First-principles data

Calculations on diindium trisulfide (space group #8) with BLYP+D3 yield a calculated E_g^dir of 0.881 eV. Experimentally, In2S3 (β, I41/amd) has a smallest direct gap of 2.03 eV (300 K, optical).

Calculations on FeInO4 (space group #109) (fixed FeAlO4 cell) with HSE12s yield a calculated E_g^dir of 1.747 eV and a maximum local spin moment of 2.652 Bohr magnetons.

Calculations on CdAl4As2P2S (space group #6) (+1.5% equibiaxial strain in (001)) with hybrid DFT (HSE06) yield a calculated E_g^dir of 2.397 eV, an E_strain of 4.921 meV atom⁻¹ and an avg. in-plane stress (+ = tension) of 2.378 GPa.

With hybrid DFT (HSE06), we obtain for Rb3KCd2Pb2 (space group #6) a calculated E_g^dir of 0.704 eV.

Calculations on C14H8S2 (space group #14) (8 GPa) with optB88-vdW yield a calculated E_g^dir of 1.948 eV.

With HSE03, we obtain for Hf3TiS5Se3 (space group P3m1) a calculated E_g^dir of 0.633 eV.

With optPBE-vdW, we obtain for Ge3SbO4F3 (space group #146) a calculated E_g^dir of 2.923 eV.

With revM06, we obtain for rock-salt YN (space group Fm-3m) (-0.8% biaxial strain in the (110) plane) a calculated E_g^dir of 3.199 eV, an E_strain of 2.552 meV atom⁻¹ and an avg. in-plane stress (+ = tension) of -3.255 GPa. Experiment gives unstrained YN (Fm-3m) a smallest direct gap of 1.45 eV (powder, optical absorption edge).

With hybrid DFT (HSE06), we obtain for K4NaLiB2P4 (space group Cm) a calculated E_g^dir of 2.647 eV and a median optical transition energy of 5.067 eV.

With B1WC, we obtain for GeBiSe3 (space group R-3) (on the lattice of SiBiSe3) a calculated E_g^dir of 1.122 eV.

Calculations on AuAsF6 (space group Fm-3m) with AM05 yield a calculated E_g^dir of 0.436 eV.

With DFT (r2SCAN), we obtain for titanite-type CaGe2O5 (space group C2/c) a calculated E_g^dir of 3.381 eV.

With hybrid DFT (HSE06), we obtain for Pb3P4 (space group #215) a calculated E_g^dir of 0.613 eV.

Calculations on Pb4CdS4Se (space group #160) (fixed Pb4GeS4Se cell) with hybrid DFT (HSE06) yield a calculated E_g^dir of 1.068 eV.

Calculations on antifluorite magnesium methanide (uniaxial [111] strain of -2%) with vdW-DF-cx yield a calculated E_g^dir of 1.187 eV.

Calculations on thallium monofluoride (space group #225) with DFT (r2SCAN) yield a calculated E_g^dir of 2.365 eV.

Calculations on LaMoSbO6 (space group #149) with hybrid DFT (HSE06) yield a calculated E_g^dir of 1.565 eV.

Calculations on Na4Li4HfSnO8 (space group #2) with hybrid DFT (HSE06) yield a calculated E_g^dir of 4.230 eV.

Calculations on CsNaPdSi2 (space group #187) with HSE12 yield a calculated E_g^dir of 1.251 eV and a directionally averaged hole effective mass (harmonic mean) of 0.461 m_e.

Calculations on R-diniobium pentoxide with vdW-DF2 yield a calculated E_g^dir of 2.857 eV. Experimentally, Nb2O5 (orthorhombic, Pbam) has a band gap of 3.5 eV.

Calculations on CsRb2Ag3As2 (space group #166) (under biaxial strain of -4.5% in the (0001) plane, other dimensions fixed) with hybrid DFT (HSE06) yield a calculated E_g^dir of 1.751 eV, a directionally averaged hole effective mass (harmonic mean) of 0.591 m_e, an E_strain of 21.07 meV atom⁻¹ and an avg. in-plane stress (+ = tension) of -2.637 GPa.

With GW (G0W0 from r2SCAN), we obtain for C9H8ClNO3 (space group #2) a calculated E_g^dir of 5.830 eV.

With HSE06+D3(BJ), we obtain for Hf2Sn3S4Se6 (space group #156) (+1.5% equibiaxial strain in (0001)) a calculated E_g^dir of 1.826 eV.

Calculations on C2H3AuClN (space group #11) (1.5 GPa) with M08-SO yield a calculated E_g^dir of 6.752 eV.